PbSrSn2O6 (space group Pmm2); MACE-MPA-0+D3(BJ) (machine-learned potential); lowest zone-centre optic mode frequency (negative when imaginary): 49.70 cm^-1
CuPb2Sn2 (space group Ccc2, #37); DFT (PBEsol); atomic volume: 25 Å3/atom
Cs4PbSnSe6 (space group Cm, #8), (001) in-plane biaxial strain of +1%; HSE06@PBE; calculated Eg: 1.9 eV
PtNiSi2 (space group Pmn21, #31), cell parameters taken from PtPdSi2; DFT (PBE); calculated Eg: 0.0 eV
Al7N2P3As2 (space group Imm2); PW91; ΔHf: -0.7 eV per atom
Pb3ZrTi2O9 (space group Pmm2, #25), (100) in-plane biaxial strain of -1%; r2SCAN meta-GGA; hole effective mass (harmonic mean over directions): 0.525 mₑ; elastic strain energy: 1.800 meV per atom; average in-plane stress (tensile positive): -1.908 GPa
ZrN (space group P63/mmc, #194), initial space group P-3m1; DFT (PBE) (remark: doubtful); Fermi-surface average of vF: 4.635 10⁵ m/s
AuHgPbP2 (space group Cm), -3.6% uniaxial strain along [001]; PET-OMat-S (machine-learned potential); atomic volume: 23 Å3/atom
CoSb3 (space group Im-3), +1.5% uniaxial strain along [111]; r2SCAN meta-GGA; atomic volume: 23 Å3/atom [experimental value: unstrained CoSb3 (Im-3): volume 23.05 Å³/atom (diffraction)]
CaFeV3O10 (space group P-1); PBE+U; net magnetization: 0.0 μB per atom
MnFe2 (space group C2/m), -2.25% uniaxial strain along [100], other dimensions held; vdW-DF-cx (remark: doubtful); net magnetization: 0.0 μB per atom
Ge4Si (space group I-4m2); DFT (PBE); atomic volume: 23 Å3/atom
Hf3Ru3BiAs2 (space group P3, #143), under biaxial strain of +4.5% in the (0001) plane, other dimensions fixed; DFT (PBEsol); density of states within about 0.2 eV of the Fermi energy: 0.586 states/eV per atom; elastic strain energy: 72.26 meV per atom; average in-plane stress (tensile positive): 13.10 GPa
InGa4AlP6 (space group Cm, #8); PET-OMat-S (machine-learned potential); ΔHf: -0.4 eV per atom
Ru3Fe3S8 (space group R-3m, #166); DFT (PBE); atomic volume: 16 Å3/atom
PbCdSSe (space group R3m); r2SCAN meta-GGA; calculated smallest direct gap: 1.299 eV